DFT results

Task: estimate the rev-vdW-DF2 result for a sheet of orthorhombic CuAlSe$_{2}$ (#38) (layer number N = 1).
Answer: work function 4.64 eV

When TaS2 (P63/mmc) is measured, the work function is 5.6 eV.
Task: estimate the WC result for a sheet of rhombohedral TaS$_{2}$ (#166) (layer number N = 1).
Answer: work function 5.11 eV